{"formula": "Rb2MgZnF6", "sg": "P4/mmm", "case": "-0.75% biaxial strain in the (001) plane", "xc": "HSE06@PBE", "computed direct band gap [eV]": 8.259}
{"formula": "InTlSe2", "sg": "I4/mcm", "case": "-0.75% biaxial strain in the (001) plane", "xc": "DFT-LDA", "cell volume per atom [Å³ per atom]": 24.5, "experimental value": "unstrained InTlSe2 (I4/mcm): volume 27.77 Å³/atom (diffraction)"}
{"formula": "YLa₅O₉", "sg": "R3", "xc": "MACE-MPA-0 (machine-learned potential)", "K_0 [GPa]": 110}
{"formula": "ordered Cd₀.₅Hg₀.₅Te", "sg": "P4̄m2", "case": "-1% isotropic strain within the (100) plane", "xc": "hybrid DFT (HSE06)", "computed E_g [eV]": 0.59}
{"formula": "CdMg4S3Se2", "sg": "R3m", "xc": "PET-MAD-S 1.6 (machine-learned potential)", "heat of formation [eV/atom]": -1.42}
{"formula": "CuTe₂Cl", "case": "nanosheet", "xc": "DFT (PBEsol)", "ionization energy [eV]": 5.06}
{"formula": "ZrPbNAs", "sg": "P3m1", "xc": "DFT (PBE)", "computed E_g [eV]": 0.00}
{"formula": "TaN", "sg": "P6₃/mmc", "xc": "DFT (PBEsol)", "cell volume per atom [Å³ per atom]": 10.6, "experimental value": "volume 9.89 Å³/atom (diffraction)"}
{"formula": "sulvanite-type TaCu₃Se₄", "xc": "hybrid DFT (HSE06)", "computed E_g [eV]": 2.54, "experimental value": "band gap 2.35 eV"}
{"formula": "C", "sg": "R3̄", "xc": "DFT (r2SCAN)", "energy relative to the diamond cubic phase [meV per atom]": 862.5}
{"formula": "wurtzite ZnSe", "xc": "PBE+U", "cell volume per atom [Å³ per atom]": 23.6, "experimental value": "volume 22.39 Å³/atom (diffraction)"}
{"formula": "Al₂TaScAs₂", "sg": "F222", "xc": "PET-OMAD-S (machine-learned potential)", "Hill-averaged shear modulus G_H [GPa]": 73.94, "VRH Young's modulus [GPa]": 183.0, "Poisson's ratio ν_H in the Hill approximation": 0.237, "longitudinal acoustic velocity (polycrystalline average) [km s⁻¹]": 5.483, "transverse sound velocity v_t of the polycrystalline aggregate [km s⁻¹]": 3.217, "Debye temperature from elastic constants [K]": 415.9}
{"formula": "Ge₂BiSb₃Te₈", "sg": "Cm", "xc": "DFT (r2SCAN)", "shortest Sb–neighbor distance in the first coordination shell [angstrom]": 2.939, "distance from Sb to its farthest first-shell neighbor [angstrom]": 3.323}
{"formula": "w-BAs", "xc": "GFN1-xTB (tight binding)", "cell volume per atom [Å³ per atom]": 13.1, "experimental value": "BAs (F-43m): volume 13.63 Å³/atom (diffraction)"}
{"formula": "Nb₂ZrHf₂N₅", "sg": "R3̄m", "case": "+1% isotropic strain within the (0001) plane", "xc": "MACE-MPA-0 (machine-learned potential)", "elastic strain energy [meV per atom]": 2.340, "direction-averaged in-plane stress σ_ip (positive for tension) [GPa]": 3.264}
{"formula": "tetragonal RuNb", "case": "+1.2% shear deformation between [110] and [001]", "xc": "DFT (r2SCAN)", "average DOS within approximately ±0.2 eV of the Fermi level [states/eV per atom]": 1.134, "average Fermi velocity [10⁵ m/s]": 4.697, "elastic strain energy [meV per atom]": 0.362, "shear stress component [GPa]": 0.588}
{"formula": "Ni₂PtSi₆", "sg": "P3̄m1", "xc": "SevenNet-0 (machine-learned potential)", "lowest Γ-point phonon frequency excluding acoustic modes (imaginary reported as negative) [1/cm]": 30.50}
{"formula": "AlIrCu", "sg": "Pmmm", "xc": "DFT (PBE)", "average DOS within approximately ±0.2 eV of the Fermi level [states/eV per atom]": 0.360, "average Fermi velocity [10⁵ m/s]": 7.968, "Hill-averaged shear modulus G_H [GPa]": 58.09, "VRH Young's modulus [GPa]": 153.7, "Poisson's ratio ν_H in the Hill approximation": 0.323, "longitudinal acoustic velocity (polycrystalline average) [km s⁻¹]": 4.856}
{"formula": "CaCoNiAs2", "sg": "I-4m2", "case": "+1% biaxial strain in the (110) plane", "xc": "DFT (PBEsol)", "perpendicular strain ε_⊥ along the (110) normal [%]": -1.217}
{"formula": "TiVC2", "sg": "R-3m", "xc": "LAK", "average DOS within approximately ±0.2 eV of the Fermi level [states/eV per atom]": 0.418, "average Fermi velocity [10⁵ m/s]": 4.254}
{"formula": "Ga2AlN3", "sg": "P3m1", "xc": "DFT (PBEsol)", "static k value": 9.7}
{"formula": "body-centered cubic Sr", "xc": "DFT (PBEsol)", "average DOS within approximately ±0.2 eV of the Fermi level [states/eV per atom]": 1.142, "average Fermi velocity [10⁵ m/s]": 2.852, "Hill-averaged shear modulus G_H [GPa]": 7.05, "VRH Young's modulus [GPa]": 17.86, "elastic modulus C11 [GPa]": 15.41, "elastic modulus C12 [GPa]": 11.39, "experimental value": "Sr (fcc, Fm-3m): shear modulus 6.08 GPa (298 K, annealed), Young's modulus 15.7 GPa (300 K, annealed)"}
{"formula": "TiSn3S3Se5", "sg": "P3m1", "case": "+1% biaxial strain in the (0001) plane, other dimensions held", "xc": "DFT (r2SCAN)", "computed E_g [eV]": 0.47}
{"formula": "LaIrGe", "sg": "I41md", "case": "on the lattice of LaAlGe", "xc": "AM05", "average DOS within approximately ±0.2 eV of the Fermi level [states/eV per atom]": 0.691}